Computed values

## rock-salt YN
vdW-DF-C09 results
remark: doubtful: the gap is so narrow that the bands may be crossed or inverted
calculated minimum direct band gap: 0.524 eV
observed: smallest direct gap = 1.45 eV (powder, optical absorption edge)

## 3R-GaSe, two-dimensional (2D) nanosheet, 3 layers
DFT-LDA results
calculated minimum direct band gap: 1.289 eV
observed: GaSe (R3m): band gap = 3.0 eV (film, doped, 2 layers, 77 K, Scanning tunnelling spectroscopy)

## Hg2 Mg1 Te3(100) slab [I4̄m2, tetragonal], 6.9 Å film
PBE+D3 results
calculated minimum direct band gap: 1.343 eV

## F2 H1 Na3(100) slab [C2/m, monoclinic], 10.0 Å film
GGA-PBEsol results
calculated minimum direct band gap: 3.648 eV